First-principles data

[SevenNet-l3i5 (machine-learned potential)] La9Pd5Pt (P1, triclinic): cell volume per atom = 28.3 Å³/atom
[DFT-r2SCAN] Sc2InGaN4 (010) (P21/m, monoclinic), 7.9 Å thick (remark: doubtful: it includes the strain energy of another functional's geometry): surface energy σ = 2.31 J m⁻²
[DFT-r2SCAN] Ta2Nb3CN4 (I4/mmm), (110) surface, 8.8 Å film: WF = 3.14 eV
[DFT-PBE] VAlBi (P3112, trigonal): ΔEf = 0.22 eV atom⁻¹
[PET-OMat-S (machine-learned potential)] MoAl5 (P-1), Cd substituting for Al (next to 9 Al and 3 Mo), 1 in 30: ΔE_sub = 1.18 eV
[WC] stishovite (SiO2), (100) surface plane, 10.5 Å thick: VBM depth below vacuum = 8.47 eV; vs measured: SiO2 (amorphous): ionisation energy = 9.4 eV
[PET-OMat-S+D3(BJ) (machine-learned potential)] In3Al2P4Sb (010) (Cm, monoclinic), 8.2 Å thick: surface energy σ = 0.78 J m⁻²
[DFT-PBE] 1T-Li2MnO2 (0001), 10.5 Å thick (remark: doubtful: it includes the strain energy of another functional's geometry): surface energy σ = 0.40 J m⁻²
[PBE+D3] KRbAu2 (Fm-3m), (110) surface, 11.6 Å film: VBM depth below vacuum = 2.11 eV
[SevenNet-0 (machine-learned potential)] Ag4BC3 (P-6m2, hexagonal): ΔEf = 0.55 eV atom⁻¹
[PBE+D3(BJ)] ZrPtS4 (P3m1), Cl substituting for S (site 2 of 4), 2.78% Cl: lattice parameter a = 3.584 Å, c = 10.98 Å, ⟨dNN⟩ (dopant site, 3-fold coordination) = 2.679 Å, change in average atomic volume = -0.019 %
[PBEsol+D3(BJ)] In2Ga2TeS3 (R3m, rhombohedral): calculated band-gap energy = 0.00 eV
[DFT-PBEsol] Hf2CH (11-20) (R-3m, rhombohedral), 4.9 Å thick: film thickness (nucleus to nucleus) = 3.219 Å, closest atom–atom distance = 2.091 Å
[DFT-PBE] Al2Cu, (100) film, roughly 9 Å in thickness, outermost Al sites occupied by In (remark: doubtful): WF = 4.10 eV
[HSE06@PBE] NaBiS2 (Fdd2, orthorhombic): calculated band-gap energy = 1.23 eV; vs measured: NaBiS2 (alloy, Fm-3m): band gap = 1.4 eV (nanostructure, optical absorption)
[DFT-PBEsol] Pt3Ni3Sb2 (P-4m2), neutral Sb vacancy (next to 4 Ni and 8 Pt), 32-atom cell: density of states within about 0.4 eV of the Fermi energy = 0.719 states/eV per atom
[DFT-PBEsol] ScAl5N6 (C2/m), (010) surface, 8.8 Å film: E_vac − E_CBM = 3.97 eV
[DFT-PBE] SnSb2Te4, neutral Sn vacancy in a sheet, 28-atom cell: z_max − z_min of the atomic positions = 10.97 Å, average outward displacement of the defect's nearest neighbors = -0.119 Å, largest host-atom relaxation distance = 0.380 Å
[DFT-PBE] CaAl2Ge2 (P-3m1), (11-20) surface, 4.2 Å film: mean nearest-neighbour (NN) spacing = 2.637 Å, film thickness (nucleus to nucleus) = 2.586 Å, closest atom–atom distance = 2.540 Å
[DFT-PBEsol] thortveitite-type Cd2As2O7 (110) (C2/m, monoclinic), 10.9 Å thick: VBM depth below vacuum = 7.30 eV
[DFT (LDA)] Li3PSe4 (I-42m): electron band mass = 0.95 m_e
[DFT-PBE] CuAl4 (I4/m), (001) surface, 3.9 Å film: WF = 4.32 eV
[DFT (LDA)] BiSb3Se6 (R3m, rhombohedral): ΔEf = -0.25 eV atom⁻¹
[DFT-PBE] KLaTi2O6 (100) (I-42m, tetragonal), 11.1 Å thick: VBM depth below vacuum = 5.98 eV